crystal; symmetry; expt.; theory; remark; net magnetization [μB/atom]
Hf12CrSn5C6; P-62m; -; r2SCAN; -; 0.00
Ba2MoN2 (barium molybdenum nitride); No. 72; -; r2SCAN; the magnetic order is undecided; 0.08
Ru-Cd-Sn compound RuCd3Sn; No. 166; -; r2SCAN+rVV10; -; 0.00
SrTi2H6 (strontium titanium hydride); No. 109; -; r2SCAN; -; 0.00
CaNbSe3 (calcium niobium selenide); No. 148; -; r2SCAN+rVV10; -; 0.20
Co3Be; P4/mmm; -; r2SCAN; -; 1.23
In2SiO5; No. 12; -; r2SCAN; -; 0.00
La2NiMnO6; C2; La2NiMnO6 (cation-ordered double perovskite, P21/c): saturation moment per atom = 0.45 μB (powder, 5 K, magnetometry); r2SCAN+U; -; 0.00
CuNiCoSnS4; P4/nmm; -; r2SCAN+rVV10; -; 0.00
TaSi2N4; No. 194; -; r2SCAN; -; 0.00
MnAlO3 (manganese aluminum oxide); No. 62; -; HSE06; the magnetic order is undecided; 0.00
Mg3SbP; No. 129; -; r2SCAN+rVV10; -; 0.00
CuAuGe (copper gold germanide); No. 119; -; r2SCAN; -; 0.00
Rh-Pd compound RhPd2; No. 129; -; r2SCAN; -; 0.00
Y2MnBBi; Cmm2; -; r2SCAN+rVV10; the magnetic order is undecided; 0.34
Zr-Cu compound Zr3Cu5; No. 139; -; r2SCAN; -; 0.15